Within MACE-MPA-0 (machine-learned potential), bismuth oxyselenide [I4/mmm] is found to have an average volume per atom of 19.1 Å³ per atom. When Bi2O2Se (I4/mmm) is measured, the volume is 18.49 Å³/atom (diffraction).
InAlSSe [Pm] was studied in PBE+D3(BJ), where its average volume per atom equals 25.2 Å³ per atom.
Hf2TaNbC4 [P4/mmm] was studied in PBE, where its average volume per atom equals 11.9 Å³ per atom.
Within PET-OMat-S+D3(BJ) (machine-learned potential), gamma-trigermanium tetranitride is found to have an average volume per atom of 10.0 Å³ per atom.
cerium nickel borocarbide [I4/mmm] was studied in PET-OMat-S (machine-learned potential), where its average volume per atom equals 11.2 Å³ per atom.
Within PBE, Ga2Al2SbAs3 [R3m] is found to have an average volume per atom of 25.3 Å³ per atom.
Within SCAN, CoIrGa6 [Pmn2_1] is found to have an average volume per atom of 16.1 Å³ per atom.
Within MACE-MPA-0 (machine-learned potential), YRu3B2 [P6/mmm] is found to have an average volume per atom of 13.3 Å³ per atom. As measured, it has a volume of 13.13 Å³/atom (diffraction).
MgCu3 [R-3m] was studied in PET-OMAD-S (machine-learned potential), where its average volume per atom equals 13.2 Å³ per atom.
Within r2SCAN, TiCu2 [Cmcm] is found to have an average volume per atom of 13.1 Å³ per atom.
PtCuAl4 [R-3m] was studied in PET-OMAD-S (machine-learned potential), where its average volume per atom equals 16.4 Å³ per atom.
Within PBEsol, MoCoNiSi3 [R3m] is found to have an average volume per atom of 13.3 Å³ per atom.
Within PBEsol, AlIn5As6 [Cm] is found to have an average volume per atom of 27.2 Å³ per atom.
Cu [Fm-3m] was studied in PET-OMat-S (machine-learned potential), where its average volume per atom equals 11.8 Å³ per atom. Experiment gives it a volume of 11.83 Å³/atom (diffraction).
Within PET-OMat-S (machine-learned potential), ordered Sn0.75Si0.25 [P-4m2] is found to have an average volume per atom of 32.2 Å³ per atom.
ordered Sn0.5Ge0.5 [Pmma] was studied in MACE-MPA-0 (machine-learned potential), where its average volume per atom equals 29.3 Å³ per atom.
γ-magnesium silver antimonide was studied in PBEsol, where its average volume per atom equals 22.6 Å³ per atom. Measurements on MgAgSb (I-4c2) find a volume of 22.27 Å³/atom (diffraction).
NaAgGeS3 [P2_1] was studied in PBE, where its average volume per atom equals 24.5 Å³ per atom.
Within LDA, Y2Sc2AlInN6 [P2/m] is found to have an average volume per atom of 11.8 Å³ per atom.
Within MACE-MPA-0 (machine-learned potential), Ga3PAsSb [P3m1] is found to have an average volume per atom of 24.6 Å³ per atom.
Within PBE, Mg2CdCu3O6 [Cm] is found to have an average volume per atom of 12.6 Å³ per atom.
Within r2SCAN, ordered Al0.75Ga0.25Sb [P-43m] is found to have an average volume per atom of 29.3 Å³ per atom.
Within optB88-vdW, SnHfN2 [Ima2] is found to have an average volume per atom of 17.4 Å³ per atom.
AgAl [P2/m] was studied in PET-MAD-S 1.6 (machine-learned potential), where its average volume per atom equals 16.5 Å³ per atom. As measured, AgAl (R-3m) has a volume of 17.18 Å³/atom (diffraction).
Within PET-MAD-S 1.6 (machine-learned potential), alpha-molybdenum diboride is found to have an average volume per atom of 8.8 Å³ per atom. As measured, it has a volume of 8.36 Å³/atom (diffraction).
Within r2SCAN+D3(BJ), Sc4CN3 [Pm-3m] is found to have an average volume per atom of 11.6 Å³ per atom.
ordered CdSe0.2Te0.8 [Cm] was studied in PBE, where its average volume per atom equals 34.9 Å³ per atom.
Within PET-MAD-S 1.6 (machine-learned potential), TlAlPSb [P3m1] is found to have an average volume per atom of 28.0 Å³ per atom.
ordered CuCl0.5I0.5 [Pmc2_1] was studied in PBE, where its average volume per atom equals 23.8 Å³ per atom.
Within PBE, gallium sesquioxide [R-3] is found to have an average volume per atom of 10.6 Å³ per atom. In experiments on Ga2O3 (C2/m), the volume is 10.44 Å³/atom (273 K, diffraction).
La2RuFeSi2 [P-4m2] was studied in PBE, where its average volume per atom equals 20.9 Å³ per atom.
Within PET-MAD-S 1.6 (machine-learned potential), LaAgZnAs2 [P3m1] is found to have an average volume per atom of 22.7 Å³ per atom.